{"formula": "C5Hf4Ti4", "sg": "R3m", "xc": "r2SCAN", "remark": "doubtful: the average over energy may be far from the value at the Fermi level itself, and can even change the other way", "density of states within about 0.4 eV of the Fermi energy [states/eV per atom]": 0.435}
{"formula": "Ga2InSb3", "sg": "C222_1", "case": "(010)-oriented surface, t_film = 9.4 Å", "xc": "HSE06", "remark": "doubtful: it includes the strain energy of another functional's geometry", "surface energy [J/m^2]": 0.26}
{"formula": "GaAlO2", "sg": "R-3m", "case": "F substituting for O, 1 in 14", "xc": "PBEsol", "substitution energy [eV]": 0.03}
{"formula": "Al3Hf3Ni2Pd", "sg": "P-62m", "case": "cobalt at the nickel position (Co_Ni), dopant: Co, 25%", "xc": "PBEsol", "density of states within about 0.4 eV of the Fermi energy [states/eV per atom]": 0.463}
{"formula": "AlNi2Ti", "sg": "Fm-3m", "case": "lead at the aluminum position (Pb_Al), 1 in every 8 substituted", "xc": "r2SCAN+rVV10", "density of states within about 0.4 eV of the Fermi energy [states/eV per atom]": 0.716}
{"formula": "H6HfK2", "sg": "P-62m", "xc": "HSE06", "electron band mass [mₑ]": 1.37}
{"formula": "Cd3S3TeZn", "sg": "Cm", "case": "(010)-oriented surface, t_film = 10.3 Å", "xc": "HSE06", "surface energy [J/m^2]": 0.21}
{"formula": "rhombohedral BiAlO3", "sg": "R3c", "case": "Ga substituting for Bi, 1 in 8", "xc": "HSE06", "remark": "doubtful: it includes the strain energy of another functional's geometry", "substitution energy [eV]": 0.02}
{"formula": "alpha-NaO3V", "case": "lithium at the sodium position (Li_Na) (site 2 of 2), 1 in every 8 substituted", "xc": "HISS", "theoretical width of the largest electronic gap close to EF [eV]": 5.529, "theoretical occupied-unoccupied gap [eV]": 5.529, "experimental value": "undoped NaO3V (C2/c): band gap = 3.1 eV (powder, 295 K, diffuse reflectance)"}
{"formula": "Nb5W3", "sg": "P4/mmm", "case": "(110) surface, 11.4 Å film", "xc": "MS-B86bl", "E_vac − EF [eV]": 4.47}
{"formula": "AgCu", "sg": "R-3m", "case": "iridium at the copper position (Ir_Cu), 1 in every 16 substituted", "xc": "PBEsol", "density of states within about 0.4 eV of the Fermi energy [states/eV per atom]": 0.307}
{"formula": "C8MoNb2Ta5", "sg": "C2/m", "case": "titanium at the tantalum position (Ti_Ta) (site 1 of 4), 1 in every 10 substituted", "xc": "PBEsol", "density of states within about 0.4 eV of the Fermi energy [states/eV per atom]": 0.330}
{"formula": "Co10FeNi", "sg": "Pmm2", "xc": "BEEF-vdW", "density of states within about 0.4 eV of the Fermi energy [states/eV per atom]": 0.979, "spin polarization near EF [%]": -57.62, "maximum atom-resolved spin moment [μB]": 2.427}
{"formula": "Pt6Ni5Al", "sg": "C2/m", "xc": "HSE06", "density of states within about 0.4 eV of the Fermi energy [states/eV per atom]": 0.294, "spin polarization near EF [%]": -28.58, "maximum atom-resolved spin moment [μB]": 1.284}
{"formula": "MoP4TaW2", "sg": "P3m1", "case": "bismuth at the tungsten position (Bi_W) (site 1 of 2), 1 in every 8 substituted", "xc": "HSE06", "density of states within about 0.4 eV of the Fermi energy [states/eV per atom]": 0.303}
{"formula": "EuHg", "sg": "Pm-3m", "case": "(110)-oriented surface, t_film = 13.4 Å", "xc": "HISS", "spin polarization near EF [%]": -6.32, "maximum atom-resolved spin moment [μB]": 7.059}
{"formula": "CdNaO2Rb", "case": "(001)-oriented film, thickness: approx. 7 Å, indexing: ordered cell, substitution: K for outermost Rb", "xc": "LDA", "EA [eV]": 2.93}
{"formula": "CoNi5Rh4", "sg": "C2/m", "case": "(100)-oriented surface, t_film = 6.4 Å", "xc": "HSE06", "maximum atom-resolved spin moment [μB]": 2.408}
{"formula": "BrH2ISr2", "sg": "P4mm", "case": "selenium at the iodine position (Se_I), 1 in every 8 substituted", "xc": "r2SCAN+D3(BJ)", "total spin magnetic moment of the cell [μB]": 1, "maximum atom-resolved spin moment [μB]": 0.620}
{"formula": "Re2U", "sg": "P6_3/mmc", "xc": "MACE-MPA-0 (machine-learned potential)", "E_f [eV/atom]": -0.01}
{"formula": "AuIn2Ni2", "sg": "P3m1", "case": "platinum at the gold position (Pt_Au) (6-fold site), 1 in every 6 substituted", "xc": "OFR2", "remark": "doubtful: it includes the strain energy of another functional's geometry", "substitution energy [eV]": -0.13}
{"formula": "AgGa2In", "sg": "P4/mmm", "case": "zinc at the silver position (Zn_Ag), 1 in every 8 substituted", "xc": "r2SCAN", "density of states within about 0.4 eV of the Fermi energy [states/eV per atom]": 0.344}
{"formula": "La2NiAl4Ge2", "sg": "I4/mmm", "xc": "PET-OMat-S (machine-learned potential)", "bulk modulus [GPa]": 71}
{"formula": "Ca4MgS5", "sg": "Immm", "case": "neutral interstitial calcium (Ca_i), 30 atoms per supercell", "xc": "HSE06", "theoretical width of the largest electronic gap close to EF [eV]": 3.488, "theoretical occupied-unoccupied gap [eV]": 0.000}